BaSrF$_{2}$Cl$_{2}$ in Imma, no. 74 by PBE+D3(BJ) => computed lowest direct band-gap energy E$_{dir}$ 5.649 eV
ZnSiN2 in R3m, -2.25% uniaxial strain along [11-20] by GLLB-SC => computed lowest direct band-gap energy E$_{dir}$ 1.806 eV
orthorhombic germanium monosulfide in Pnma, no. 62, under uniaxial strain of +2% in the [010] direction by DFT (LDA) => computed lowest direct band-gap energy E$_{dir}$ 1.190 eV [expt.: unstrained GeS (Pnma): smallest direct gap = 1.6 eV (single crystal, room-temperature absorption)]
Al$_{2}$BN$_{3}$, two-dimensional (2D) nanosheet, both in-plane lattice constants changed by -2% by HSE06@PBE => computed lowest direct band-gap energy E$_{dir}$ 4.472 eV
rock-salt SrTe in Fm-3m, +1.5% biaxial strain in the (001) plane by WC => computed lowest direct band-gap energy E$_{dir}$ 2.362 eV [expt.: unstrained SrTe (Fm-3m): smallest direct gap = 3.6 eV (optical spectroscopy)]
PbCdSeTe in R3m, no. 160, under 6 GPa by DFT-HSE06 => computed lowest direct band-gap energy E$_{dir}$ 1.315 eV
ordered Sc$_{0.75}$Al$_{0.25}$N in P$\bar{6}$m2, no. 187 by DFT-HSE06 => computed lowest direct band-gap energy E$_{dir}$ 2.977 eV
Sc$_{2}$Sb$_{2}$Se$_{3}$Te$_{3}$, two-dimensional (2D) nanosheet by DFT (LDA) => computed lowest direct band-gap energy E$_{dir}$ 0.842 eV
ordered Al$_{0.5}$Ga$_{0.5}$Sb in P3m1, no. 156 by HSE06@PBE => computed lowest direct band-gap energy E$_{dir}$ 0.759 eV
Sc$_{2}$GaN$_{3}$ in P$\bar{3}$m1, no. 164, keeping the Sc$_{2}$InN$_{3}$ lattice by GW (G0W0 from PBE) => computed lowest direct band-gap energy E$_{dir}$ 2.857 eV
PbZnSnSe$_{4}$ in I$\bar{4}$, no. 82, under uniaxial strain of -1% in the [001] direction by HSE06@PBE => computed lowest direct band-gap energy E$_{dir}$ 1.838 eV
geikielite (MgTiO3) in R-3, at 5 GPa by DFT-PBE => computed lowest direct band-gap energy E$_{dir}$ 3.708 eV [expt.: MgTiO3 (geikielite, R-3) at ambient pressure: band gap = 3.7 eV]
3C-germanium carbide by GLLB-SC => computed lowest direct band-gap energy E$_{dir}$ 4.112 eV
strontium oxide (SrO) in P6$_{3}$/mmc, no. 194, keeping the BaO lattice by optB88-vdW => computed lowest direct band-gap energy E$_{dir}$ 2.092 eV [expt.: unstrained SrO (phase not stated): smallest direct gap = 5.79 eV (2 K, at X)]
AgGaSeS in I2$_{1}$2$_{1}$2$_{1}$, no. 24, keeping the AgInSeS lattice by PBE0 => computed lowest direct band-gap energy E$_{dir}$ 1.961 eV [expt.: AgGaSeS (alloy, I-42d): band gap = 2.33 eV (nanostructure, UV-vis absorption edge extrapolation)]
TiSiC$_{2}$ in P6$_{3}$mc, no. 186, (0001) in-plane biaxial strain of +3% by DFT-PBEsol => computed lowest direct band-gap energy E$_{dir}$ 1.282 eV
potassium trisulfide (K$_{2}$S$_{3}$) in Cmc2$_{1}$, no. 36 by HSEsol => computed lowest direct band-gap energy E$_{dir}$ 2.418 eV
ZnSnPAs in I2$_{1}$2$_{1}$2$_{1}$, no. 24, (001) in-plane biaxial strain of +1% by DFT-PBE (remark: doubtful: the gap is so narrow that the bands may be crossed or inverted) => computed lowest direct band-gap energy E$_{dir}$ 0.114 eV
Ba$_{2}$OS in R$\bar{3}$m, no. 166, (0001) in-plane biaxial strain of +2% by HSE06@PBE => computed lowest direct band-gap energy E$_{dir}$ 3.292 eV
gray selenium by DFT-PBE => computed lowest direct band-gap energy E$_{dir}$ 1.216 eV [expt.: smallest direct gap = 1.95 eV (at an unstated temperature)]
Mo$_{3}$S$_{5}$Te, two-dimensional (2D) nanosheet, both in-plane lattice constants changed by +2% by vdW-DF2 => computed lowest direct band-gap energy E$_{dir}$ 0.773 eV
cubic silver oxide in Pn$\bar{3}$m, no. 224 by DFT-r2SCAN => computed lowest direct band-gap energy E$_{dir}$ 0.240 eV [expt.: band gap = 1.2 eV]
Sr$_{4}$GeBr$_{4}$ in P$\bar{4}$3m, no. 215 by PBE0 => computed lowest direct band-gap energy E$_{dir}$ 1.275 eV
In2S3 in R-3m, +1% uniaxial strain along [1-100] by HSE06@PBE => computed lowest direct band-gap energy E$_{dir}$ 1.699 eV [expt.: unstrained In2S3 (β, I41/amd): smallest direct gap = 2.03 eV (300 K, optical)]
Mg$_{2}$TiGeO$_{6}$ in R3, no. 146, under uniaxial strain of +0.8% in the [0001] direction by DFT-PBEsol => computed lowest direct band-gap energy E$_{dir}$ 3.289 eV
GaBN$_{2}$ in P$\bar{6}$2m, no. 189 by GW (G0W0 from PBE) => computed lowest direct band-gap energy E$_{dir}$ 3.655 eV
ordered Sn$_{0.125}$Ge$_{0.125}$Si$_{0.75}$ in R3m, no. 160, under 2 GPa by GW (G0W0 from PBE) => computed lowest direct band-gap energy E$_{dir}$ 0.554 eV
MgGe$_{2}$PbO$_{5}$ in P3m1, no. 156, under 0.5 GPa by DFT-PBE (remark: doubtful: the gap is so narrow that the bands may be crossed or inverted) => computed lowest direct band-gap energy E$_{dir}$ 0.188 eV
hexagonal RbMgF3 in P63/mmc, +2.4% biaxial strain in the (0001) plane by DFT-PBEsol => computed lowest direct band-gap energy E$_{dir}$ 6.590 eV
LiCuCl$_{2}$ in P3m1, no. 156 by WC+SOC => computed lowest direct band-gap energy E$_{dir}$ 1.272 eV
cesium bismuthide (Cs$_{3}$Bi) in Fm$\bar{3}$m, no. 225, under 2 GPa by DFT (LDA) => computed lowest direct band-gap energy E$_{dir}$ 0.935 eV
ZnHgSSe in P3m1, no. 156 by HSE06@PBE => computed lowest direct band-gap energy E$_{dir}$ 1.185 eV